Calculated properties

## monoclinic Bi3PS3 [P21/m, monoclinic]
r2SCAN+rVV10 results
band-gap shift per unit pressure: -156 meV/GPa
computed derivative of the band gap with respect to ln V: 4.75 eV
computed change in the smallest direct energy gap per unit volumetric strain: 4.66 eV
bulk modulus of elasticity: 30.5 GPa

## teschemacherite (NH4HCO3)
r2SCAN+rVV10 results
band-gap shift per unit pressure: 218 meV/GPa
computed derivative of the band gap with respect to ln V: -4.79 eV
computed change in the smallest direct energy gap per unit volumetric strain: -4.84 eV
bulk modulus of elasticity: 21.9 GPa

## orthorhombic IrF4 [Fdd2, orthorhombic]
r2SCAN results
band-gap shift per unit pressure: -12.9 meV/GPa
computed derivative of the band gap with respect to ln V: 0.44 eV
computed change in the smallest direct energy gap per unit volumetric strain: -0.03 eV
d ln μ/d ln V of the magnetic moment μ: 0.03
bulk modulus of elasticity: 33.9 GPa

## monoclinic BaCuScSe3 [P21/m, monoclinic]
r2SCAN+rVV10 results
band-gap shift per unit pressure: -19.8 meV/GPa
computed derivative of the band gap with respect to ln V: 1.04 eV
computed change in the smallest direct energy gap per unit volumetric strain: 0.47 eV
bulk modulus of elasticity: 52.8 GPa

## triclinic C17H11NO [P-1, triclinic]
r2SCAN+rVV10 results
band-gap shift per unit pressure: -119 meV/GPa
computed derivative of the band gap with respect to ln V: 1.47 eV
computed change in the smallest direct energy gap per unit volumetric strain: 1.43 eV
bulk modulus of elasticity: 12.3 GPa

## monoclinic Cr(SeO3)2 [P21/c, monoclinic]
r2SCAN+U results
band-gap shift per unit pressure: 18.5 meV/GPa
computed derivative of the band gap with respect to ln V: -0.58 eV
computed change in the smallest direct energy gap per unit volumetric strain: -0.50 eV
d ln μ/d ln V of the magnetic moment μ: 0.14
bulk modulus of elasticity: 31.5 GPa

## monoclinic Sr2PdRhO6 [C2/m, monoclinic]
r2SCAN results
band-gap shift per unit pressure: 9.1 meV/GPa
computed derivative of the band gap with respect to ln V: -1.47 eV
computed change in the smallest direct energy gap per unit volumetric strain: 0.37 eV
d ln μ/d ln V of the magnetic moment μ: 2.02
bulk modulus of elasticity: 161 GPa

## cubic ZnGeF6 [Fm-3m, cubic]
r2SCAN results
band-gap shift per unit pressure: 20.3 meV/GPa
computed derivative of the band gap with respect to ln V: -2.03 eV
computed change in the smallest direct energy gap per unit volumetric strain: -2.03 eV
bulk modulus of elasticity: 99.8 GPa

## monoclinic C12H15NO [P21, monoclinic]
r2SCAN+rVV10 results
band-gap shift per unit pressure: -80.4 meV/GPa
computed derivative of the band gap with respect to ln V: 0.92 eV
computed change in the smallest direct energy gap per unit volumetric strain: 0.88 eV
bulk modulus of elasticity: 11.5 GPa

## trigonal LaCrSnO6 [P-31c, trigonal]
r2SCAN+U results
band-gap shift per unit pressure: 0.2 meV/GPa
computed derivative of the band gap with respect to ln V: -0.03 eV
computed change in the smallest direct energy gap per unit volumetric strain: -0.92 eV
d ln μ/d ln V of the magnetic moment μ: 0.99
bulk modulus of elasticity: 134 GPa

## triclinic CoCrV4O12 [P1, triclinic]
r2SCAN+U results
band-gap shift per unit pressure: -4.9 meV/GPa
computed derivative of the band gap with respect to ln V: 0.35 eV
computed change in the smallest direct energy gap per unit volumetric strain: 0.44 eV
d ln μ/d ln V of the magnetic moment μ: 0.13
bulk modulus of elasticity: 72.1 GPa

## orthorhombic La2ScSbO7 [Imma, orthorhombic]
r2SCAN results
band-gap shift per unit pressure: 36.0 meV/GPa
computed derivative of the band gap with respect to ln V: -6.01 eV
computed change in the smallest direct energy gap per unit volumetric strain: -6.06 eV
bulk modulus of elasticity: 167 GPa

## elpasolite Cs2NaScF6
r2SCAN results
band-gap shift per unit pressure: 15.5 meV/GPa
computed derivative of the band gap with respect to ln V: -0.63 eV
computed change in the smallest direct energy gap per unit volumetric strain: -0.95 eV
bulk modulus of elasticity: 40.9 GPa

## tetragonal NaAgO [I4/mmm, tetragonal]
r2SCAN results
band-gap shift per unit pressure: 12.5 meV/GPa
computed derivative of the band gap with respect to ln V: -0.63 eV
computed change in the smallest direct energy gap per unit volumetric strain: -1.31 eV
bulk modulus of elasticity: 50.0 GPa

## hexagonal Ba3V2O3S4 [P63, hexagonal]
r2SCAN results
band-gap shift per unit pressure: -18.1 meV/GPa
computed derivative of the band gap with respect to ln V: 0.89 eV
computed change in the smallest direct energy gap per unit volumetric strain: 0.88 eV
d ln μ/d ln V of the magnetic moment μ: 0.12
bulk modulus of elasticity: 49.2 GPa

## orthorhombic CaPdO3 [Cmcm, orthorhombic]
r2SCAN results
band-gap shift per unit pressure: 7.9 meV/GPa
computed derivative of the band gap with respect to ln V: -1.26 eV
computed change in the smallest direct energy gap per unit volumetric strain: -1.69 eV
bulk modulus of elasticity: 160 GPa

## orthorhombic Y3AlTe6 [Cmc21, orthorhombic]
r2SCAN+rVV10 results
band-gap shift per unit pressure: -54.1 meV/GPa
computed derivative of the band gap with respect to ln V: 2.46 eV
computed change in the smallest direct energy gap per unit volumetric strain: 2.46 eV
bulk modulus of elasticity: 45.5 GPa

## rhombohedral SiO2 [R-3, rhombohedral]
r2SCAN results
band-gap shift per unit pressure: 164 meV/GPa
computed derivative of the band gap with respect to ln V: -1.11 eV
computed change in the smallest direct energy gap per unit volumetric strain: -2.30 eV
bulk modulus of elasticity: 6.7 GPa
measured: SiO2 (amorphous, fused quartz): bulk modulus 36.4 GPa (ultrasonic)

## tetragonal Ba3ZrS5 [I4/mcm, tetragonal]
r2SCAN+rVV10 results
band-gap shift per unit pressure: -38.5 meV/GPa
computed derivative of the band gap with respect to ln V: 1.58 eV
computed change in the smallest direct energy gap per unit volumetric strain: 1.60 eV
bulk modulus of elasticity: 40.9 GPa

## MgAl2Se4 [I-42m]
r2SCAN+rVV10 results
band-gap shift per unit pressure: 88.7 meV/GPa
computed derivative of the band gap with respect to ln V: -3.73 eV
computed change in the smallest direct energy gap per unit volumetric strain: -3.31 eV
bulk modulus of elasticity: 42.0 GPa

## triclinic K2SnSe3 [P-1, triclinic]
r2SCAN+rVV10 results
band-gap shift per unit pressure: 0.1 meV/GPa
computed derivative of the band gap with respect to ln V: 0.00 eV
computed change in the smallest direct energy gap per unit volumetric strain: 0.00 eV
bulk modulus of elasticity: 16.6 GPa

## orthorhombic GaSbO4 [Cmmm, orthorhombic]
r2SCAN results
band-gap shift per unit pressure: 46.8 meV/GPa
computed derivative of the band gap with respect to ln V: -9.37 eV
computed change in the smallest direct energy gap per unit volumetric strain: -9.37 eV
bulk modulus of elasticity: 200 GPa

## triclinic Zn2V3O8 [P1, triclinic]
r2SCAN+U results
band-gap shift per unit pressure: -17.4 meV/GPa
computed derivative of the band gap with respect to ln V: 2.58 eV
computed change in the smallest direct energy gap per unit volumetric strain: 2.40 eV
d ln μ/d ln V of the magnetic moment μ: 0.47
bulk modulus of elasticity: 148 GPa

## triclinic YZr5O12 [P1, triclinic]
r2SCAN results
band-gap shift per unit pressure: -1.8 meV/GPa
computed derivative of the band gap with respect to ln V: 0.35 eV
computed change in the smallest direct energy gap per unit volumetric strain: -0.50 eV
d ln μ/d ln V of the magnetic moment μ: 0.22
bulk modulus of elasticity: 193 GPa

## trigonal Rb3NaBe2F8 [P-3m1, trigonal]
r2SCAN results
band-gap shift per unit pressure: 163 meV/GPa
computed derivative of the band gap with respect to ln V: -6.08 eV
computed change in the smallest direct energy gap per unit volumetric strain: -6.05 eV
bulk modulus of elasticity: 37.2 GPa

## Cs2KBiF6 [Fm-3m]
r2SCAN results
band-gap shift per unit pressure: 1.6 meV/GPa
computed derivative of the band gap with respect to ln V: -0.05 eV
computed change in the smallest direct energy gap per unit volumetric strain: -1.01 eV
bulk modulus of elasticity: 32.6 GPa

## stannite Cu2FeSnS4
r2SCAN results
band-gap shift per unit pressure: 10.9 meV/GPa
computed derivative of the band gap with respect to ln V: -0.83 eV
computed change in the smallest direct energy gap per unit volumetric strain: 0.40 eV
d ln μ/d ln V of the magnetic moment μ: 0.19
bulk modulus of elasticity: 76.4 GPa

## triclinic C6H3O3NI2 [P-1, triclinic]
r2SCAN+rVV10 results
band-gap shift per unit pressure: -178 meV/GPa
computed derivative of the band gap with respect to ln V: 2.16 eV
computed change in the smallest direct energy gap per unit volumetric strain: 2.38 eV
bulk modulus of elasticity: 12.1 GPa

## tetragonal Cu2MoSe4 [P-42m, tetragonal]
r2SCAN+rVV10 results
band-gap shift per unit pressure: -87.9 meV/GPa
computed derivative of the band gap with respect to ln V: 2.07 eV
computed change in the smallest direct energy gap per unit volumetric strain: -0.39 eV
bulk modulus of elasticity: 23.6 GPa

## MgNiO3 [R-3]
r2SCAN+U results
band-gap shift per unit pressure: 12.1 meV/GPa
computed derivative of the band gap with respect to ln V: -2.25 eV
computed change in the smallest direct energy gap per unit volumetric strain: -2.33 eV
bulk modulus of elasticity: 186 GPa

## orthorhombic Sm2Te3 [Pnma, orthorhombic]
r2SCAN+rVV10 results
remark: 4f levels left out
band-gap shift per unit pressure: -55.6 meV/GPa
computed derivative of the band gap with respect to ln V: 3.12 eV
computed change in the smallest direct energy gap per unit volumetric strain: 3.12 eV
bulk modulus of elasticity: 56.2 GPa

## monazite LaPO4
r2SCAN results
band-gap shift per unit pressure: 55.4 meV/GPa
computed derivative of the band gap with respect to ln V: -6.27 eV
computed change in the smallest direct energy gap per unit volumetric strain: -6.38 eV
bulk modulus of elasticity: 113 GPa
measured: bulk modulus 125 GPa (single crystal, high-pressure single-crystal X-ray diffraction)